{"formula": "Zn₂MgO₃", "sg": "Imm2", "xc": "PBE0", "computed smallest direct gap [eV]": 3.870, "experiment": "Zn2MgO3 (alloy, P63mc): band gap = 3.99 eV (film, optical transmission)"}
{"formula": "SnNi₃N", "sg": "Pm3̄m", "case": "+3% biaxial strain in (111), no Poisson relaxation", "xc": "LAK", "density of states within about 0.2 eV of the Fermi level [states/eV per atom]": 0.664, "energy relative to the unstrained cell [meV/atom]": 23.28, "mean in-plane stress, positive in tension [GPa]": 8.905}
{"formula": "Pb₂Cs₂O₃", "sg": "R3̄m", "xc": "DFT-r2SCAN", "remark": "without LO-TO splitting", "top optical phonon [cm-1]": 624}
{"formula": "ScYCS", "sg": "P3̄m1", "xc": "PET-MAD-S 1.6 (machine-learned potential)", "energy of formation [eV/atom]": -1.54}
{"formula": "Ni2P", "sg": "Fm-3m", "xc": "DFT-r2SCAN", "energy of formation [eV/atom]": -0.54, "experiment": "Ni2P (P-62m): formation enthalpy = -44 kcal/mol (298 K)"}
{"formula": "Li2GaBS4", "sg": "I-4", "case": "on the lattice of Li2ScBS4", "xc": "DFT-r2SCAN", "remark": "without LO-TO splitting", "top optical phonon [cm-1]": 564}
{"formula": "AlCuZn", "sg": "Ama2", "xc": "DFT-r2SCAN", "density of states within about 0.2 eV of the Fermi level [states/eV per atom]": 0.128, "Drude plasma energy (mean over directions) [eV]": 4.756, "resistivity times mean free path, ρλ (mean over directions) [10⁻¹⁶ Ω m²]": 20.62}
{"formula": "K₃FrCl₄", "sg": "Cmmm", "xc": "DFT-PBEsol", "elastic Debye temperature [K]": 173.2}